DFT results

Task: estimate the HSE06 result for CrTi2NbN4 (space group I-4m2).
Answer: computed bandgap energy 0.0 eV

Q: What does WC give for W2Mn3Co (space group R-3m) (remark: doubtful: it includes the strain energy of another functional's geometry)?
A: The ΔHf is -0.1 eV/atom.

Q: What does PET-MAD-S 1.6 (machine-learned potential) give for barium boride (BaB6) (space group Pm-3m)?
A: The aggregate compressional wave velocity VP is 8.271 km s⁻¹, the aggregate shear-wave velocity VS is 5.112 km s⁻¹ and the Debye temperature from elastic wave velocities is 752.0 K.
Measurements on it find a Debye temperature of 824 K.

Q: What does PBEsol give for Nb3C4 (space group Immm) (on the lattice of Nb3B4)?
A: The electronic DOS in a window of about ±0.2 eV centered on the Fermi energy is 0.408 states/eV per atom.

Task: estimate the DD-RSH-CAM result for C4H12Br6O4Ta2 (space group P-1) (-1.5% biaxial strain in the (001) plane).
Answer: computed bandgap energy 5.0 eV

Task: estimate the r2SCAN+D3(BJ) result for PS2 (space group C2/m).
Answer: mean atomic volume 19 Å³ per atom

Task: estimate the PET-OMat-S (machine-learned potential) result for MgHf2Ni4Al (space group P-31m).
Answer: GH 53.59 GPa, Young's modulus (Voigt–Reuss–Hill average) 142.3 GPa, highest Γ-point phonon frequency of the simulation cell 348.2 cm-1, relative energy vs. P-3m1 ordering -2.195 meV/atom, Poisson's ratio (Hill) 0.327 and aggregate compressional wave velocity VP 4.814 km s⁻¹

Q: What does DSH give for ditantalum pentoxide (Ta2O5) (space group Cmmm)?
A: The computed bandgap energy is 4.7 eV.
Measurements on Ta2O5 (phase not stated) find a band gap of 3.9 eV.

Q: What does LDA give for PdAuIn4 (space group P4/mmm)?
A: The electronic DOS in a window of about ±0.2 eV centered on the Fermi energy is 0.348 states/eV per atom.

Task: estimate the AM05 result for Ti5Al2C3 MAX phase (remark: doubtful: it includes the strain energy of another functional's geometry).
Answer: ΔHf -0.8 eV/atom

Q: What does rVV10 give for Xe (space group P63/mmc)?
A: The directionally averaged hole effective mass (harmonic mean) is 1.252 m_e.

Task: estimate the PBEsol result for BaRh2Sn (space group P6_3/mmc) (-3% biaxial strain in the (10-10) plane).
Answer: elastic strain energy 15.90 meV/atom

Q: What does GFN1-xTB (tight binding) give for Cu6Ge (space group R-3m) (at 2 GPa)?
A: The mean atomic volume is 14 Å³ per atom.

Task: estimate the PBEsol result for Ag7Cu (space group R-3m) (-2% biaxial strain in the (0001) plane) (remark: doubtful).
Answer: elastic strain energy 9.040 meV/atom

Q: What does DD-r2SCANH give for SrCuSeF (space group P4/nmm)?
A: The computed smallest direct gap is 2.801 eV.
Experimentally, SrCuSeF (P4/nmm) has a band gap of 2.8 eV (film, UV-vis-NIR optical transmission).

Task: estimate the PBEsol result for Fe8Al2Si (space group C2/m) (spins alternating (010) planes).
Answer: computed bandgap energy 0.0 eV

Task: estimate the PBEsol result for Hf3Zr2N4 (space group C2/m) (+2.4% biaxial strain in the (001) plane).
Answer: mean atomic volume 13 Å³ per atom

Q: What does r2SCAN give for Si2C3 (space group C2/m) (-1% uniaxial strain along [100])?
A: The unit cell dimension a is 15.53 Å, the length of lattice vector b is 3.017 Å, the c-axis length is 4.389 Å, the mass density is 3.098 g/cm^3, the average nearest-neighbor distance is 1.725 Å and the minimum distance from C to its nearest neighbors is 1.605 Å.

Task: estimate the LDA result for NaLiTa2O6 (space group R3) (R3 order with 23% unlike pairs) (remark: doubtful: it includes the strain energy of another functional's geometry).
Answer: ΔHf -2.8 eV/atom

Q: What does LDA give for KVN2 (space group Fd-3m)?
A: The computed smallest direct gap is 0.520 eV.

Task: estimate the SOGGA result for Ta2ZnBr6 (space group C2/m) (remark: doubtful: it includes the strain energy of another functional's geometry).
Answer: ΔHf -0.8 eV/atom

Q: What does HSE06+D3(BJ) give for C2H3N (space group P21/c)?
A: The lowest optical-branch frequency at the BZ center (negative for an imaginary mode) is 65.25 cm-1.

Task: estimate the PET-OMat-S (machine-learned potential) result for AlRuNi2C (space group P4/mmm).
Answer: bulk modulus B0 215 GPa

Task: estimate the HSE06+D3(BJ) result for C4H10F4GeS2 (space group P21/c) (at 4.5 GPa).
Answer: average electron effective mass 1.70 m_e

Q: What does HSE06 give for Cu2HgSiSSe3 (space group Cm)?
A: The computed smallest direct gap is 1.096 eV and the optical transition energy (median) is 4.902 eV.

Task: estimate the PET-OMat-S (machine-learned potential) result for CdMn2Rh3 (space group P4/mmm).
Answer: mean atomic volume 15 Å³ per atom

Task: estimate the PBEsol result for Cd4S3Te (space group C2/m).
Answer: electronic DOS in a window of about ±0.2 eV centered on the Fermi energy 0.123 states/eV per atom

Q: What does mBJ give for CaAg2SnSe4 (space group I-42m)?
A: The directionally averaged hole effective mass (harmonic mean) is 0.637 m_e.

Task: estimate the MACE-MPA-0 (machine-learned potential) result for CrFeIr2 (space group Pmmm).
Answer: mean atomic volume 13 Å³ per atom

Q: What does PET-MAD-S 1.6 (machine-learned potential) give for La5LuSb6 (space group C2/m) (remark: without LO-TO splitting)?
A: The highest optical phonon frequency at Γ is 131 cm-1.

Q: What does r2SCAN+SOC give for CoPd (space group R-3m) (at 10 GPa)?
A: The electronic DOS in a window of about ±0.2 eV centered on the Fermi energy is 0.986 states/eV per atom, the max. atomic spin moment ms is 2.051 Bohr magnetons and the maximum absolute site-resolved orbital moment m_orb is 0.094 Bohr magnetons.
In the lab, CoPd (phase not stated) at ambient pressure shows an ordered moment of 2 μB (for Co, neutron diffraction).

Q: What does PBEsol give for FeRu6Sb (space group P4/mmm)?
A: The electronic DOS in a window of about ±0.2 eV centered on the Fermi energy is 1.107 states/eV per atom.